[GFN1-xTB (tight binding)] fcc Ir: polycrystalline longitudinal elastic wave velocity v_l = 4.167 km/s, transverse wave speed c_T in a polycrystalline solid = 2.315 km/s, Debye temperature from elastic constants = 309.6 K; vs observed: longitudinal speed of sound = 5.416 km/s (cubic, 0 K), transverse speed of sound = 3.29 km/s (polycrystal), Debye temperature = 420 K (calorimetric, fit of specific heat)
[r2SCAN] hexagonal PtMg2 (P6222), +2% biaxial strain in the (10-10) plane: cell parameter along the c axis = 13.43 Å, theoretical density = 7.038 g cm⁻³, ⟨d_NN⟩ = 2.732 Å, shortest Mg–neighbor distance in the first coordination shell = 2.711 Å, longest Mg bond length in the first coordination shell = 3.606 Å, strain perpendicular to the (10-10) plane = -1.424 %
[r2SCAN] L11 PtPd: theoretical density = 16.57 g cm⁻³, ⟨d_NN⟩ = 2.766 Å, a-axis length = 2.766 Å, cell parameter along the c axis = 13.68 Å, mean distance between the palladium site and the 12 closest atoms = 2.775 Å
[r2SCAN] monoclinic ordered Ta0.75Nb0.25C (C2/m), +2% biaxial strain in the (001) plane: density of electronic states g(E) within roughly 0.2 eV on either side of the Fermi level = 0.335 states/eV per atom, E_strain = 18.59 meV atom⁻¹, mean in-plane normal stress in the tension-positive convention = 13.02 GPa
[PBE] rhombohedral ordered Hf0.25Zr0.75O2 (R-3m), at 7.5 GPa: a-axis length = 3.578 Å, cell parameter along the c axis = 35.06 Å, theoretical density = 7.435 g cm⁻³, ⟨d_NN⟩ = 2.188 Å, shortest Zr–neighbor distance in the first coordination shell = 2.192 Å, longest Zr bond length in the first coordination shell = 2.196 Å
[LDA] monoclinic Hg5CdTe6 (C2): calculated band gap = 0.34 eV
[PBE+U] orthorhombic CoMgGeO4 (Pnma): highest spin magnetic moment among all atomic sites = 2.740 μ_B
[r2SCAN] hcp Cu (P63/mmc), +2.4% biaxial strain in the (11-20) plane (remark: doubtful): E_strain = 9.852 meV atom⁻¹
[r2SCAN] CdZnO2 (Pmc21), Pm order with 67% unlike pairs: calculated band gap = 0.45 eV
[CHGNet 0.3.0 (machine-learned potential)] TiTe2, 2D sheet, +2.4% biaxial strain in its plane: E_strain = 1.516 meV atom⁻¹, mean normal membrane stress (tension positive) = 0.235 N/m
[PET-MAD-S 1.6+D3(BJ) (machine-learned potential)] monoclinic SnHfTe2Se2 (C2): isotropic shear modulus μ (Hill approximation) = 8.76 GPa, VRH Young's modulus = 22.04 GPa, Poisson's ratio (Voigt–Reuss–Hill average) = 0.258, polycrystalline longitudinal elastic wave velocity v_l = 2.173 km/s, transverse wave speed c_T in a polycrystalline solid = 1.242 km/s, Debye temperature from elastic constants = 126.1 K
[PBE0@PBE] monoclinic Tl3AsSe2S (Cm), +1.6% uniaxial strain along [001]: calculated E_g^dir = 2.207 eV